DFT results

[r2SCAN+rVV10] stannite Cu2HgGeTe4 in I-42m: bulk modulus B = 55 GPa
[DFT (r2SCAN)] B1 LaSb: bulk modulus B = 55 GPa; vs experiment: bulk modulus = 71.5 GPa (powder, high-pressure X-ray diffraction)
[r2SCAN+rVV10] rhombohedral KCd4P3 in R-3m: bulk modulus B = 47 GPa
[DFT (r2SCAN)] monoclinic BaPbWO5 in C2/m: bulk modulus B = 47 GPa
[DFT (r2SCAN)] tetragonal EuNi2Si2 in I4/mmm: bulk modulus B = 113 GPa
[DFT (r2SCAN)] Mg2Ru4IrSi3 in R-3m: bulk modulus B = 215 GPa
[DFT (r2SCAN)] orthorhombic CaMgSi in Pnma: bulk modulus B = 53 GPa
[DFT (r2SCAN)] monoclinic GeReO4 in P2/c: bulk modulus B = 249 GPa